With PET-OMAD-S (machine-learned potential), we obtain for In4GaAlN6 (space group Cm) a formation energy of -0.35 eV per atom.

With PET-MAD-S 1.6 (machine-learned potential), we obtain for In3Ga3Al2Sb8 (space group Cm) a formation energy of -0.23 eV per atom.

With WC, we obtain for NbMoCo2Si2 (space group Pmn2_1) (remark: doubtful: it includes the strain energy of another functional's geometry) a formation energy of -0.64 eV per atom.

Calculations on Cd5SSe4 (space group R3m) with GGA-PBE yield a formation energy of -0.62 eV per atom.

Calculations on Mn3Ti2NbP6 (space group P-31m) with SevenNet-0 (machine-learned potential) yield a formation energy of -0.81 eV per atom.

With GGA-PBEsol, we obtain for Ga3As2N (space group Cmc2_1) a formation energy of -0.30 eV per atom.

With AM05, we obtain for Pt2GeSi (space group Pmc2_1) (remark: doubtful: it includes the strain energy of another functional's geometry) a formation energy of -0.60 eV per atom.

With MACE-MPA-0 (machine-learned potential), we obtain for a two-dimensional crystal of W3ReS6Se2 (space group Cm) (1 layer) (remark: doubtful: it includes the strain energy of another functional's geometry) a formation energy of -0.64 eV per atom.

Experimentally, SnS2 (P-3m1) has a formation enthalpy of -150 kJ/mol (298 K, thermochemical tables). Calculations on SnS2 (space group Fd-3m) with PET-OMat-S (machine-learned potential) yield a formation energy of -0.38 eV per atom.

Calculations on Ag2Cu2Al (space group I4mm) with PET-OMAD-S (machine-learned potential) yield a formation energy of -0.05 eV per atom.

With SevenNet-l3i5 (machine-learned potential), we obtain for CoCu3Sn4 (space group P-3m1) a formation energy of -0.02 eV per atom.

With GGA-PBEsol, we obtain for Pt2GaSb (space group Pmn2_1) a formation energy of -0.52 eV per atom.